Within Stillinger-Weber (force field), ordered Cd0.5Hg0.25Zn0.25Te (Cm) (remark: without LO-TO splitting) is found to have a highest Γ-point phonon frequency of 256 cm-1.
Within SevenNet-0 (machine-learned potential), Ge2Ti5Zn (I4/mmm) (remark: without LO-TO splitting) is found to have a highest Γ-point phonon frequency of 269 cm-1.
CsPdRbSi2 (P3m1) was studied in PET-OMat-S (machine-learned potential) (remark: without LO-TO splitting), where its highest Γ-point phonon frequency equals 636 cm-1.
rutile magnesium fluoride (P4_2/mnm) ((001) in-plane biaxial strain of -3%, no out-of-plane cell relaxation) was studied in optB88-vdW (remark: doubtful: the differences between the cells may be largely numerical noise or rounding; without LO-TO splitting), where its highest Γ-point phonon frequency equals 561 cm-1. Experimentally, unstrained MgF2 (rutile, P42/mnm) has a highest zone-centre phonon of 511.2 cm⁻¹ (single crystal, 300 K, Raman spectroscopy).
Within PBEsol, PPbPt5 (P4/mmm) (remark: without LO-TO splitting) is found to have a highest Γ-point phonon frequency of 347 cm-1.
Hg3MgSTe3 (R3m) was studied in LDA (remark: without LO-TO splitting), where its highest Γ-point phonon frequency equals 294 cm-1.
Within SOGGA, ordered LiIn0.5Ga0.5Se2 (I-42m) (remark: without LO-TO splitting) is found to have a highest Γ-point phonon frequency of 414 cm-1.
Within PBEsol, ordered Mg0.5Cd0.5Se (P3m1) (lattice fixed to that of MgZnSe2) (remark: without LO-TO splitting) is found to have a highest Γ-point phonon frequency of 328 cm-1.
Within PBEsol, CuNZr3 (Cmcm) (remark: without LO-TO splitting) is found to have a highest Γ-point phonon frequency of 538 cm-1.
Ir2CdGa (Fm-3m) was studied in r²SCAN (remark: without LO-TO splitting), where its highest Γ-point phonon frequency equals 209 cm-1.
Cd2Be5S7 (R3m) was studied in PET-OMat-S (machine-learned potential) (remark: without LO-TO splitting), where its highest Γ-point phonon frequency equals 632 cm-1.
AgCsS3 (C2/c) was studied in PET-OMat-S (machine-learned potential) (remark: without LO-TO splitting), where its highest Γ-point phonon frequency equals 420 cm-1.
Within PET-OMat-S (machine-learned potential), C8Si5V3 (P3m1) (remark: without LO-TO splitting) is found to have a highest Γ-point phonon frequency of 821 cm-1.
Within SevenNet-l3i5 (machine-learned potential), Fe3Mo2Ni4 (C2/m) (remark: without LO-TO splitting) is found to have a highest Γ-point phonon frequency of 254 cm-1.
Within PBEsol, NaO4U (R-3m) (remark: without LO-TO splitting) is found to have a highest Γ-point phonon frequency of 738 cm-1.
Within PET-OMat-S (machine-learned potential), Al2Co3Pt3 (Pmmm) (remark: without LO-TO splitting) is found to have a highest Γ-point phonon frequency of 328 cm-1.
Mg4SSeTe2 (P-4m2) was studied in SevenNet-l3i5 (machine-learned potential) (remark: without LO-TO splitting), where its highest Γ-point phonon frequency equals 300 cm-1.
Within MACE-MPA-0+D3(BJ) (machine-learned potential), Al2MgO6Sn (P-3m1) (remark: without LO-TO splitting) is found to have a highest Γ-point phonon frequency of 894 cm-1.
CaAl2ZrO6 (R32) was studied in SevenNet-l3i5+D3(BJ) (machine-learned potential) (remark: without LO-TO splitting), where its highest Γ-point phonon frequency equals 768 cm-1.
Within WC, AuH6Rb2Tl (Fm-3m) (remark: without LO-TO splitting) is found to have a highest Γ-point phonon frequency of 1291 cm-1.
Within HSE06+D3(BJ), C4H10F4GeS2 (P21/c) (remark: without LO-TO splitting) is found to have a highest Γ-point phonon frequency of 3218 cm-1.
Sr3Al3Si2NbO14 (P321) was studied in CHGNet 0.3.0+D3(BJ) (machine-learned potential) (remark: without LO-TO splitting), where its highest Γ-point phonon frequency equals 928 cm-1.
F6IrY (R-3) was studied in SevenNet-0 (machine-learned potential) (remark: without LO-TO splitting), where its highest Γ-point phonon frequency equals 563 cm-1.
Within SevenNet-0 (machine-learned potential), Hg2Mg5S7 (I-4m2) (remark: without LO-TO splitting) is found to have a highest Γ-point phonon frequency of 347 cm-1.
Within PET-MAD-S 1.6 (machine-learned potential), V5AgC2 (Immm) (remark: without LO-TO splitting) is found to have a highest Γ-point phonon frequency of 667 cm-1.
La3N2Sn (I4/mmm) was studied in MACE-MPA-0 (machine-learned potential) (remark: without LO-TO splitting), where its highest Γ-point phonon frequency equals 405 cm-1.
Ga2NbV2 (P4/mbm) was studied in PET-OMat-S (machine-learned potential) (remark: without LO-TO splitting), where its highest Γ-point phonon frequency equals 330 cm-1.
BiIn2Se (P4/mmm) was studied in PET-OMat-S (machine-learned potential) (remark: without LO-TO splitting), where its highest Γ-point phonon frequency equals 129 cm-1.
tetragonal calcium titanate was studied in MACE-MPA-0 (machine-learned potential) (remark: without LO-TO splitting), where its highest Γ-point phonon frequency equals 816 cm-1.
Within MACE-MPA-0 (machine-learned potential), CrGaRu (P3m1) (remark: without LO-TO splitting) is found to have a highest Γ-point phonon frequency of 234 cm-1.
Within PBEsol, Ag4CdSc5 (P4/mmm) (remark: without LO-TO splitting) is found to have a highest Γ-point phonon frequency of 225 cm-1.
C9H10P2 (P2_1) was studied in rVV10 (remark: without LO-TO splitting), where its highest Γ-point phonon frequency equals 3130 cm-1.